Calculated properties

vdW-DF-cx run on C1 Hf2 N1 (space group P4/nmm, #129), (2,2) superlattice finished: density of states within about 0.4 eV of the Fermi level = 0.194 states/eV per atom
r²SCAN run on PbHfN2 (space group Ima2) finished: mean electron effective mass = 0.45 electron masses
GGA-PBE run on Hf1 O4 Si1 (space group F-43m, #216) finished: volume = 23.3 Å³ per atom [observed: Hf1 O4 Si1 (I41/amd): volume = 10.73 Å³/atom (diffraction)]
GGA-PBEsol run on AlGaCO (space group R3m), 1 + 1 superlattice finished: formation energy = -0.83 eV per atom
GGA-PBE run on ordered Mg0.25Zn0.25Cd0.5Se (space group Pc, #7), (2,2) superlattice finished: formation energy = -0.79 eV per atom
GGA-PBEsol run on MgZnPI (space group Pm), 1 + 1 superlattice finished: mean electron effective mass = 0.19 electron masses
rev-vdW-DF2 run on lead selenide PbSe, two-dimensional crystal (remark: doubtful) finished: ionization potential = 6.53 eV
r²SCAN run on intermetallic AgAuCuIn (space group Pmm2, #25), (1,1) superlattice finished: volume = 17.2 Å³ per atom
GGA-PBE run on intermetallic CoNiCu (space group P3m1, #156) finished: density of states within about 0.4 eV of the Fermi level = 1.023 states/eV per atom, spin polarisation near the Fermi level = -65.22 %, largest spin moment on one atom = 1.703 μB
rSCAN run on niobium gallium antimonide Nb6GaSb (space group Pm-3, #200), (1,1) superlattice (remark: doubtful) finished: density of states within about 0.4 eV of the Fermi level = 1.000 states/eV per atom
r2SCAN+D3(BJ) run on ordered In0.5Ga0.5Te, two-dimensional crystal, bilayer, parallel stacking, Te above a hollow site (remark: doubtful) finished: electron affinity = 4.12 eV
rev-vdW-DF2 run on Cr1 I1 P1, two-dimensional crystal, two monolayers in the same orientation, phosphorus above chromium finished: net magnetic moment = 0.67 μB per atom
PBE+D3(BJ) run on ordered In0.5Ga0.5S, two-dimensional crystal, two monolayers stacked with a 180° twist, sulfur over hollow sites finished: binding energy of the two layers = 0.285 J/m²
mBJ run on ordered AlP0.75As0.25 (space group Amm2, #38) finished: mean electron effective mass = 0.35 electron masses
GGA-PBEsol run on ordered SnPbSSe0.5Te0.5 (space group Pm, #6), (4,4) superlattice finished: formation energy = -0.42 eV per atom
SevenNet-l3i5+D3(BJ) (machine-learned potential) run on ordered HfSn0.5Si0.5O4 (space group Pc, #7), (2,2) superlattice finished: shear modulus (Hill average) = 96.30 GPa, Young's modulus (Hill average) = 250.1 GPa, Poisson's ratio (Hill average) = 0.299, longitudinal speed of sound in a polycrystal = 6.567 km/s, transverse speed of sound in a polycrystal = 3.518 km/s, elastic Debye temperature = 522.3 K
rev-vdW-DF2 run on tungsten selenide WSe2, two-dimensional crystal, bilayer, 180° twist, Se on top of Se finished: electron affinity = 3.84 eV
optB86b-vdW run on tantalum sulfide TaS2, two-dimensional crystal, two monolayers stacked with a 180° twist, sulfur over hollow sites finished: work function = 6.11 eV
MACE-MPA-0+D3(BJ) (machine-learned potential) run on HfSiC2 (space group P63mc) finished: formation energy = 0.06 eV per atom
LDA run on MoWSSe3 (space group P3m1), 2 + 2 superlattice finished: mean electron effective mass = 0.51 electron masses
GGA-PBE run on C1 N1 Nb1 Ta1 (space group Pmm2, #25), (1,1) superlattice finished: bulk modulus = 300 GPa
GGA-PBE run on ordered In0.25Ga0.25Al0.5N (space group Pm, #6), (1,1) superlattice finished: hole mass (harmonic mean over directions) = 0.654 m_e
LDA run on iridium oxide IrO2, two-dimensional crystal, 2L, θ = 0°, O aligned over a deeper O atom finished: density of states within about 0.2 eV of the Fermi level = 0.825 states/eV per atom, binding energy of the two layers = 0.469 J/m²
rev-vdW-DF2 run on Mo1 Se1 Te1, two-dimensional crystal, 2L, θ = 180°, Te atop Se (remark: doubtful) finished: electron affinity = 5.11 eV
PBE+D3(BJ) run on ordered HfNI0.5Br0.5, two-dimensional crystal, two monolayers in the same orientation, iodine above bromine finished: theoretical band gap = 0.59 eV
GGA-PBE run on Cu1 Ge1 O2 (space group P3m1, #156) (remark: doubtful: the average over energy may be far from the value at the Fermi level itself, and can even change the other way) finished: density of states within about 0.4 eV of the Fermi level = 0.607 states/eV per atom, spin polarisation near the Fermi level = -23.99 %
AM05 run on CdNiS2 (space group P3m1) finished: net magnetic moment = 0.31 μB per atom
PBE+D3 run on Ga1 Se1 Te1 Tl1, two-dimensional crystal (remark: doubtful: it includes the strain energy of another functional's geometry) finished: formation energy = -0.17 eV per atom
PBE+D3(BJ) run on Cd2AsBr, sheet, two layers, parallel, Cd over Br finished: binding energy of the two layers = 0.267 J/m²
GGA-PBEsol run on Si1 Te2, two-dimensional crystal finished: density of states within about 0.2 eV of the Fermi level = 0.441 states/eV per atom
AM05 run on ordered InAs0.25P0.25Sb0.5 (space group Pm, #6), (1,1) superlattice finished: volume = 31.3 Å³ per atom
MS2 run on platinum oxide PtO2, two-dimensional crystal finished: ionization potential = 7.27 eV